First-principles data

1. trigonal ScAgS2 (space group P3m1): SevenNet-0 (machine-learned potential) second-order elastic constant C44 11.23 GPa, Poisson's ratio νH in the Hill approximation 0.378, isotropic aggregate VP 4.436 km/s, aggregate shear-wave velocity VS 1.964 km/s, ΘD (elastic) 238.9 K
2. cubic HfOS (space group P213): GGA-PBEsol second-order elastic constant C44 63.85 GPa, Poisson's ratio νH in the Hill approximation 0.323, isotropic aggregate VP 5.296 km/s, aggregate shear-wave velocity VS 2.706 km/s, ΘD (elastic) 367.0 K
3. tetragonal Mo2TaWN2 (space group P4mm): PET-OMat-S (machine-learned potential) second-order elastic constant C44 122.8 GPa, Poisson's ratio νH in the Hill approximation 0.296, isotropic aggregate VP 6.183 km/s, aggregate shear-wave velocity VS 3.328 km/s, ΘD (elastic) 478.8 K
4. TiRhIrAl (space group P4mm): MACE-MPA-0 (machine-learned potential) (remark: doubtful: the cell is unstable against strain in DFT) second-order elastic constant C44 96.66 GPa, Poisson's ratio νH in the Hill approximation 0.393
5. rhombohedral CaCP2 (space group R-3m): GGA-PBEsol second-order elastic constant C44 -1.91 GPa
6. trigonal SiS2 (space group P3221): PET-OMAD-S (machine-learned potential) second-order elastic constant C44 26.56 GPa, Poisson's ratio νH in the Hill approximation 0.270, isotropic aggregate VP 4.995 km/s, aggregate shear-wave velocity VS 2.803 km/s, ΘD (elastic) 336.8 K
7. cubic InP (space group F-43m), at 2 GPa: LDA second-order elastic constant C44 45.76 GPa, Poisson's ratio νH in the Hill approximation 0.316, isotropic aggregate VP 4.991 km/s, aggregate shear-wave velocity VS 2.591 km/s, ΘD (elastic) 298.7 K; vs lab value: InP (F-43m) at ambient pressure: C44 = 46 GPa (single crystal, 298 K), Poisson's ratio = 0.292 (isotropic average of measured elastic constants); InP (zincblende, F-43m) at ambient pressure: longitudinal speed of sound = 5.13 km/s (300 K), transverse speed of sound = 3.1 km/s (300 K), Debye temperature = 321 K (0 K)
8. cubic ScAuGe (space group F-43m): GGA-PBEsol second-order elastic constant C44 60.93 GPa, Poisson's ratio νH in the Hill approximation 0.319, isotropic aggregate VP 4.386 km/s, aggregate shear-wave velocity VS 2.259 km/s, ΘD (elastic) 278.3 K
9. zinc blende ZnS (space group F-43m): GGA-PBEsol second-order elastic constant C44 48.38 GPa, Poisson's ratio νH in the Hill approximation 0.311, isotropic aggregate VP 5.463 km/s, aggregate shear-wave velocity VS 2.859 km/s, ΘD (elastic) 355.9 K; vs lab value: C44 = 46.13 GPa (single crystal, 300 K), Poisson's ratio = 0.29 (sphalerite, CVD material), longitudinal speed of sound = 5.36 km/s (sphalerite), transverse speed of sound = 2.776 km/s (295 K, Voigt-Reuss-Hill average of measured elastic constants), Debye temperature = 315 K (zincblende)
10. CsCl-type LaCd: GGA-PBEsol second-order elastic constant C44 36.50 GPa, Poisson's ratio νH in the Hill approximation 0.336
11. HfPd2In (space group Fm-3m): LDA second-order elastic constant C44 77.24 GPa, Poisson's ratio νH in the Hill approximation 0.394
12. rhombohedral Ru5Pt (space group R32): SevenNet-l3i5 (machine-learned potential) second-order elastic constant C44 74.43 GPa, Poisson's ratio νH in the Hill approximation 0.385, isotropic aggregate VP 5.300 km/s, aggregate shear-wave velocity VS 2.293 km/s, ΘD (elastic) 318.3 K
13. tetragonal HfSnS4 (space group I-4): PET-OMAD-S (machine-learned potential) second-order elastic constant C44 11.13 GPa, Poisson's ratio νH in the Hill approximation 0.251, isotropic aggregate VP 2.288 km/s, aggregate shear-wave velocity VS 1.319 km/s, ΘD (elastic) 143.6 K
14. rhombohedral ordered HgSe0.5Te0.5 (space group R3m): GGA-PBEsol second-order elastic constant C44 11.99 GPa, Poisson's ratio νH in the Hill approximation 0.363, isotropic aggregate VP 2.843 km/s, aggregate shear-wave velocity VS 1.318 km/s, ΘD (elastic) 139.5 K
15. HfNb2N3 (space group I4/mmm): GGA-PBEsol second-order elastic constant C44 70.95 GPa, Poisson's ratio νH in the Hill approximation 0.306, isotropic aggregate VP 6.806 km/s, aggregate shear-wave velocity VS 3.600 km/s, ΘD (elastic) 541.5 K
16. trigonal NbVC (space group P3m1): GGA-PBEsol second-order elastic constant C44 19.33 GPa, free-carrier plasma energy averaged over all directions 2.708 eV, intraband plasma frequency ωp (E ∥ ab) 2.682 eV, bulk resistivity × MFP, directional mean 19.97 10⁻¹⁶ Ω m², product of resistivity and electron mean free path in the ab plane 19.94 10⁻¹⁶ Ω m², ρ × λ parallel to the c axis 20.03 10⁻¹⁶ Ω m²
17. trigonal RuMoCSi (space group P3m1): MACE-MPA-0 (machine-learned potential) second-order elastic constant C44 66.80 GPa, Poisson's ratio νH in the Hill approximation 0.326, isotropic aggregate VP 6.294 km/s, aggregate shear-wave velocity VS 3.199 km/s, ΘD (elastic) 467.3 K
18. hexagonal PtCuAl2 (space group P-6m2): PET-OMAD-S (machine-learned potential) second-order elastic constant C44 68.48 GPa, Poisson's ratio νH in the Hill approximation 0.332, isotropic aggregate VP 4.530 km/s, aggregate shear-wave velocity VS 2.274 km/s, ΘD (elastic) 313.8 K
19. AlNbCO (space group P3m1): MACE-MPA-0 (machine-learned potential) second-order elastic constant C44 15.73 GPa, Poisson's ratio νH in the Hill approximation 0.414, isotropic aggregate VP 6.349 km/s, aggregate shear-wave velocity VS 2.430 km/s, ΘD (elastic) 352.6 K
20. rock-salt LaTe (space group Fm-3m): GGA-PBE second-order elastic constant C44 6.79 GPa, Poisson's ratio νH in the Hill approximation 0.343
21. calcite-type AlBO3: PET-OMat-S (machine-learned potential) second-order elastic constant C44 92.98 GPa, Poisson's ratio νH in the Hill approximation 0.240, isotropic aggregate VP 10.24 km/s, aggregate shear-wave velocity VS 5.990 km/s, ΘD (elastic) 983.0 K
22. cubic Li2AuIn (space group F-43m): GGA-PBEsol second-order elastic constant C44 44.17 GPa, Poisson's ratio νH in the Hill approximation 0.344
23. NaIn (space group Fd-3m): GGA-PBEsol second-order elastic constant C44 21.30 GPa, Poisson's ratio νH in the Hill approximation 0.285, isotropic aggregate VP 3.053 km/s, aggregate shear-wave velocity VS 1.675 km/s, ΘD (elastic) 191.6 K
24. tetragonal NbRhCoAl (space group P4mm): MACE-MPA-0 (machine-learned potential) second-order elastic constant C44 91.83 GPa, Poisson's ratio νH in the Hill approximation 0.313, isotropic aggregate VP 6.162 km/s, aggregate shear-wave velocity VS 3.212 km/s, ΘD (elastic) 444.1 K